| compound | space group | system | method | remark | IP [eV] | measured |
|---|---|---|---|---|---|---|
| Sb2Se3 | Pnma | sheet, 1 layer | PBE+D3 | - | 5.15 | Sb2Se3 (orthorhombic, Pbnm setting, Pnma): ionisation energy 5.13 eV ((100) face, XPS valence band edge and secondary electron cut-off) |
| ordered Sn$_{0.5}$Si$_{0.5}$O$_2$ (010) | Pc | 5.3 Å film | LAK | - | 8.71 | - |
| WSe2 | - | sheet | HSE03 | - | 5.41 | - |
| Hf2 N2 S1 (11$\bar{2}$0) | P6$_3$/mmc | 3.6 Å film | DFT-PBE | - | 5.65 | - |
| Al1 In1 S3 | Cm | free-standing 2D crystal, 3 layers | PBE+D3 | doubtful | 6.50 | - |
| thorium oxyselenide (100) | P4/nmm | 10.0 Å film | DFT-HSE06 | - | 4.76 | - |
| LiLa2RuO6 | P21/c | (010) surface, 11.6 Å film | optB88-vdW | not the ground state | 5.14 | - |
| Ga2Al2GeO8 | C2/m | (001) surface, 15.2 Å film | DFT-PBEsol | - | 6.76 | - |
| Bi1 Ga2 Sb1 Te6 | Pm | free-standing 2D crystal, 1 layer | DFT (LDA) | doubtful | 5.05 | - |
| InAlPSb | P3m1 | (11-20) surface, 6.4 Å film | DFT-PBE | - | 4.92 | - |
| InScO3 | P3m1 | (11-20) surface, 6.7 Å film | DFT-r2SCAN | - | 5.42 | - |
| ordered GaTe$_{0.25}$Se$_{0.75}$ | Cm | free-standing 2D crystal, 2 layers | DFT (LDA) | - | 5.38 | - |